{"formula": "SrCuInSe₃", "sg": "P2₁/m", "xc": "HISS+SOC", "computed minimum vertical band gap [eV]": 1.496}
{"formula": "Ca2AsH", "sg": "P4/nmm", "case": "(100) surface, 8.7 Å film", "xc": "N12", "computed minimum vertical band gap [eV]": 1.445}
{"formula": "SrPtO₃", "sg": "Cmcm", "case": "(110) surface plane, t_film = 12.2 Å", "xc": "HSE06", "computed minimum vertical band gap [eV]": 1.838}
{"formula": "In₂SbBi", "sg": "I4̄2d", "case": "(110) surface plane, t_film = 4.7 Å", "xc": "HSE06", "computed minimum vertical band gap [eV]": 1.750}
{"formula": "Cd₃Zn₂Se₂Te₃", "sg": "R3m", "case": "(112̄0) surface plane, t_film = 8.7 Å", "xc": "HISS", "computed minimum vertical band gap [eV]": 2.553}
{"formula": "BaAl₂Te₄", "sg": "P4/nbm", "xc": "r2SCAN+D3(BJ)", "computed minimum vertical band gap [eV]": 2.039}
{"formula": "HgZn₄S₄Se", "sg": "Imm2", "case": "(100) surface plane, t_film = 7.8 Å", "xc": "HSEsol", "computed minimum vertical band gap [eV]": 2.409}
{"formula": "SnS₂", "sg": "I4̄2d", "xc": "GW (G₀W₀@PBEsol)", "computed minimum vertical band gap [eV]": 3.172, "lab value": "SnS2 (P-3m1): smallest direct gap 2.88 eV (optical measurement)"}
{"formula": "Hf₃Pt₂Se₁₀", "sg": "C2/m", "case": "2D form, 1 ML", "xc": "HSEsol", "computed minimum vertical band gap [eV]": 1.356}
{"formula": "Hf₂SnSe₆", "sg": "P3̄1m", "case": "2D form, 2 monolayers", "xc": "HSE06+D3", "computed minimum vertical band gap [eV]": 1.356}
{"formula": "SnGe₄Si", "sg": "I4̄m2", "case": "(100) surface plane, 6.1-Å-thick slab passivated with hydrogen", "xc": "WC", "computed minimum vertical band gap [eV]": 1.131}
{"formula": "MgHg₂Te₃", "sg": "Cc", "case": "(010) surface plane, t_film = 20.6 Å", "xc": "HSE06", "computed minimum vertical band gap [eV]": 1.344}
{"formula": "GaGeSe", "sg": "R3̄m", "case": "2D form, 1 ML", "xc": "HISS", "computed minimum vertical band gap [eV]": 1.694}
{"formula": "Mg₂Zn₃S₃Te₂", "sg": "R3m", "case": "(112̄0) surface plane, t_film = 8.2 Å", "xc": "HSEsol", "computed minimum vertical band gap [eV]": 2.959}
{"formula": "AcOBr", "sg": "P4/nmm", "xc": "HSE12s", "computed minimum vertical band gap [eV]": 5.618}
{"formula": "powellite (CaMoO₄)", "case": "(001) surface plane, t_film = 11.3 Å", "xc": "HSE06@PBE", "computed minimum vertical band gap [eV]": 5.193, "lab value": "bulk CaMoO4 (tetragonal scheelite, I41/a): band gap 4.5 eV (single crystal, optical absorption)"}
{"formula": "TlSe-type InGaTe2", "sg": "I4/mcm", "case": "(100) surface, 8.3 Å film", "xc": "HSE06", "computed minimum vertical band gap [eV]": 1.019}
{"formula": "Mg₂Ta₂O₇", "sg": "P1̄", "xc": "HSE06", "computed minimum vertical band gap [eV]": 5.630}
{"formula": "Ba5Bi2O2", "sg": "C2/m", "case": "(010) surface, 8.3 Å film", "xc": "HISS", "computed minimum vertical band gap [eV]": 0.219}
{"formula": "BaTiS₄", "sg": "C2/c", "case": "(001) surface plane, t_film = 8.3 Å", "xc": "r2SCAN+D3(BJ)", "computed minimum vertical band gap [eV]": 1.593}
{"formula": "GaAlSe₃", "sg": "C2/m", "case": "2D form, 1 ML", "xc": "HSE06+D3(BJ)", "computed minimum vertical band gap [eV]": 2.740, "direction-averaged hole mass mh (harmonic mean) [m_e]": 2.423}
{"formula": "Sb₃AsS₆", "sg": "P2₁/m", "xc": "HSE06+D3(BJ)", "computed minimum vertical band gap [eV]": 0.937}
{"formula": "Ga3AlN4", "sg": "R3m", "case": "(11-20) surface, 4.7 Å film", "xc": "HSEsol+SOC", "computed minimum vertical band gap [eV]": 2.463, "lab value": "Ga3AlN4 (alloy, P63mc): band gap 3.95 eV (film, 106 nm, 300 K, spectroscopic ellipsometry)"}
{"formula": "Na3Tl2Br5", "sg": "C2/m", "case": "(100) surface, 12.6 Å film", "xc": "HSE03+SOC", "computed minimum vertical band gap [eV]": 3.693}
{"formula": "Te₂SeO₇", "sg": "Pmn2₁", "case": "2D form, 1 ML", "xc": "r2SCAN+D3(BJ)", "computed minimum vertical band gap [eV]": 3.963}
{"formula": "ordered HfS₁.₅Se₀.₅", "sg": "P2₁/m", "case": "2D form, 2 monolayers", "xc": "HSE06+D3", "computed minimum vertical band gap [eV]": 1.702}
{"formula": "BaCaZnP2", "sg": "Cmc21", "case": "(100) surface, 8.3 Å film", "xc": "HSE12s+SOC", "computed minimum vertical band gap [eV]": 1.401}
{"formula": "LaPTe", "case": "slab model of the (010) surface, slab thickness of about 8 Å, surface indexed in the ordered cell", "xc": "HISS+SOC", "computed minimum vertical band gap [eV]": 0.368}
{"formula": "SnGeSTe", "sg": "Pm", "case": "2D form, 1 ML", "xc": "HISS", "computed minimum vertical band gap [eV]": 1.443, "direction-averaged hole mass mh (harmonic mean) [m_e]": 0.151}
{"formula": "Sn₄PtS₉Se", "sg": "Cm", "xc": "HSE06+D3(BJ)", "computed minimum vertical band gap [eV]": 2.140}
{"formula": "Al₂Si₂O₇", "case": "slab model of the (010) surface, slab thickness of about 12 Å, surface indexed in the ordered cell", "xc": "HSEsol", "computed minimum vertical band gap [eV]": 6.578}
{"formula": "Ti₂GeO₆", "sg": "C2/c", "xc": "PBEsol", "computed minimum vertical band gap [eV]": 3.837}